First-principles data

With LMBJ, we obtain for antimony at the sulfur position (Sb_S) in CsHS [I4/m] (1 in 8) a M_tot per cell of 1 Bohr magnetons and a maximum site-projected spin moment of 0.333 Bohr magnetons. With DFT (LDA), we obtain for LaMnSiN [P4/nmm] a density of states within about 0.4 eV of the Fermi energy of 0.532 states/eV per atom, a spin polarization near the Fermi level of 24.34 % and a maximum site-projected spin moment of 1.484 Bohr magnetons. With DFT-PBEsol, we obtain for iron at the ruthenium position (Fe_Ru) in GePRu2Sr [I4mm] (1 in 10) a substitutional energy of 0.48 eV. Measurements on AsNp (Fm-3m) find an ordered moment of 2.5 μB (for Np). With PBEsol+SOC, we obtain for B2 AsNp a density of states within about 0.2 eV of the Fermi energy of 2.219 states/eV per atom, a maximum site-projected spin moment of 3.420 Bohr magnetons and a largest single-atom μ_orb (magnitude) of 2.557 Bohr magnetons. When KN3 (I4/mcm) is measured, the C13 is 11.7 GPa (ultrasonic) and the C33 is 32.3 GPa (ultrasonic). With DFT-PBEsol, we obtain for tetragonal KN3 [I4/mcm] a Voigt–Reuss–Hill shear modulus of 13.13 GPa, a polycrystalline Young's modulus (Hill) of 33.06 GPa, a c11 of 47.33 GPa, a c12 of 17.32 GPa, a c13 of 11.55 GPa and a c33 of 34.26 GPa. With DFT-PBEsol, we obtain for a (101) film of TaAu (about 8 Å thick ({221} on the underlying cubic axes), with Hg for the outermost Au) a density of states within about 0.2 eV of the Fermi energy of 0.733 states/eV per atom. Calculations on Hf5VNb2Co4 [I4/mmm] with PBEsol+DMFT yield a calculated band gap Eg of 0.00 eV. With PET-MAD-S 1.6 (machine-learned potential), we obtain for substitutional tantalum (Ta_Ti) (site 1 of 2) in Ti [C2/m] (1 in 36) a substitutional energy of 0.18 eV. Calculations on phosphorus at the carbon position (P_C) in cubic CTi2 (12.5% P) with DFT-r2SCAN yield a density of states within about 0.4 eV of the Fermi energy of 0.579 states/eV per atom. With DFT (LDA), we obtain for O4RuTa(100) surface [I41md] (10.2 Å film) (remark: doubtful) a work function of 5.63 eV. Calculations on CuScSrTe3(010) surface [P21/m] (8.4 Å film) with HSEsol (remark: doubtful: it includes the strain energy of another functional's geometry) yield a surface energy σ of 0.57 J m⁻². Calculations on germanium at the antimony position (Ge_Sb) (site 1 of 2) in Sb5Sr8Te [I-4] (1 in 10) with DFT-PBEsol yield a substitutional energy of 1.72 eV. Calculations on bismuth at the nickel position (Bi_Ni) in perovskite LaNiO3 [R-3c] (1 in 8) with DFT-PBEsol yield a density of states within about 0.4 eV of the Fermi energy of 0.336 states/eV per atom. With HISS, we obtain for AuBi6Pd(11-20) surface [R-3] (7.0 Å film) (remark: doubtful: it includes the strain energy of another functional's geometry) a surface energy σ of 0.34 J m⁻². Calculations on AsBaCaF(100) surface [P4/nmm] (9.4 Å film) with DFT-HSE06 yield a surface energy σ of 0.54 J m⁻². Calculations on AsBiSe(110) surface [Pnma] (7.0 Å film) with DFT-HSE06 (remark: doubtful: it includes the strain energy of another functional's geometry) yield a surface energy σ of 0.34 J m⁻². With DFT-PBEsol, we obtain for the (001) surface of marrite (AgAsPbS3) (7.3 Å film) a valence band maximum below the vacuum level of 5.11 eV. Calculations on As2CuY [C2/m] with DFT-HSE06 yield a density of states within about 0.4 eV of the Fermi energy of 0.129 states/eV per atom. With r2SCAN+rVV10+SOC, we obtain for a neutral bromine-on-mercury antisite (Br_Hg) in Br4HgPb2 [C2/m] (35-atom cell, from the pure elements) (remark: doubtful: it includes the strain energy of another functional's geometry) a formation enthalpy of -0.08 eV. Calculations on a neutral manganese-on-palladium antisite (Mn_Pd) (next to 10 Fe and 2 Mn) in Fe7Mn5Ni2Pd2 [Pm] (32-atom cell) with DFT-PBEsol (remark: doubtful) yield a density of states within about 0.4 eV of the Fermi energy of 1.270 states/eV per atom, a spin polarization near the Fermi level of -1.36 %, a M_tot per cell of 27.27 Bohr magnetons and a maximum site-projected spin moment of 2.621 Bohr magnetons. Calculations on Al8Cr(001) surface [I4/mmm] (7.8 Å film) with DFT-r2SCAN yield a surface energy σ of 1.22 J m⁻². Calculations on AuSiY(001) surface [Pnma] (7.7 Å film) with DFT-PBEsol yield a density of states within about 0.2 eV of the Fermi energy of 0.612 states/eV per atom. With vdW-DF2, we obtain for bromine at the oxygen position (Br_O) in delafossite AgAlO2 [R-3m] (1 in 14) (remark: doubtful: it includes the strain energy of another functional's geometry) a substitutional energy of 4.98 eV. With DFT-HSE06, we obtain for Pd2S2Y7(010) surface [Imm2] (7.4 Å film) a work function of 3.47 eV.